Computed values

When tetragonal Sr₂Zn₂BiSbF₂ (space group P4mm) is calculated with HSE12s, the computed smallest direct gap is 0.512 eV.
When cubic ZnSe (+0.5% uniaxial strain along [110]) is calculated with LDA, the computed smallest direct gap is 0.979 eV. Measurements on unstrained ZnSe (F-43m) find a band gap of 2.69 eV.
When rhombohedral ordered Mg₀.₂Cd₀.₈S₀.₄Se₀.₆ (space group R3m) is calculated with WC, the computed smallest direct gap is 0.716 eV.
When 27R-SiC is calculated with mBJ, the computed smallest direct gap is 4.186 eV. When SiC (3C, F-43m) is measured, the smallest direct gap is 5.8 eV (X5v-X1c critical point transition, assigned with band calculation, reflectivity).
When rhombohedral SrZnO₂ (space group R3̄m) (-2.4% biaxial strain in the (0001) plane) is calculated with HSE06, the computed smallest direct gap is 4.444 eV, the energy relative to the unstrained cell is 7.181 meV/atom and the mean in-plane stress, positive in tension is -2.445 GPa. Measurements on SrZnO2 (Pnma) find a band gap of 3.95 eV (nanostructure, optical absorption edge).
When orthorhombic Cs₂P₂SO₅ (space group Imm2) (+2% biaxial strain in the (001) plane, other dimensions held) is calculated with LDA, the computed smallest direct gap is 3.923 eV.
We ran HSE06 on orthorhombic ScWN₃ (space group Ama2) (on the lattice of YWN3) and found that its computed smallest direct gap is 1.996 eV.
When tetragonal Sr₂InO₃F (space group P4/nmm) is calculated with optB86b-vdW, the computed smallest direct gap is 2.993 eV.
When tetragonal LiKSSe₄ (space group I4̄) is calculated with HISS, the computed smallest direct gap is 2.241 eV.
We ran optB88-vdW on monoclinic Ge₃S₅Se (space group Cm) and found that its computed smallest direct gap is 0.272 eV.
When tetragonal AgLi₂PS₄ (space group I4̄2m) is calculated with M06-2X, the computed smallest direct gap is 6.247 eV.
We ran DD-r2SCANH on tialite (Al₂TiO₅) (+0.75% biaxial strain in the (100) plane) and found that its computed smallest direct gap is 6.196 eV.
We ran HSE06 on orthorhombic Ca₃SiO (space group Imma) (-2.4% uniaxial strain along [010]) and found that its computed smallest direct gap is 0.376 eV, its energy relative to the unstrained cell is 4.854 meV/atom and its uniaxial stress, positive in tension is -3.182 GPa. As measured, unstrained Ca3SiO (Imma) has a band gap of 0.87 eV (powder, diffuse reflectance).
We ran M06-SX on rhombohedral NaZnSeH (space group R3̄m) (+1.5% biaxial strain in the (11-20) plane) and found that its computed smallest direct gap is 3.637 eV.
We ran HSE06 on cubic MgTiIrGa (space group F4̄3m) (+1% uniaxial strain along [111]) and found that its computed smallest direct gap is 1.731 eV, its energy relative to the unstrained cell is 1.219 meV/atom and its uniaxial stress, positive in tension is 2.740 GPa.
We ran PBE0 on tetragonal K₂CdCl₂Br₂ (space group I4/mmm) (on the lattice of Rb2CdCl2Br2) and found that its computed smallest direct gap is 4.865 eV.